How well do first-principles methods describe In2CuO4 (I4/mmm)?

Volume. In the lab it is 13.51 Å³/atom (diffraction). Calculations give 11.47 Å³/atom with DFT (PBEsol), 11.94 Å³/atom with PET-OMat-S (machine-learned potential), 11.95 Å³/atom with SevenNet-l3i5 (machine-learned potential) and 11.89 Å³/atom with MACE-MPA-0 (machine-learned potential).

Lattice constant c. In the lab it is 12.08 Å (diffraction). Calculations give 11.16 Å with DFT (PBEsol).

Lattice constant a. In the lab it is 3.957 Å (diffraction). Calculations give 3.793 Å with DFT (PBEsol).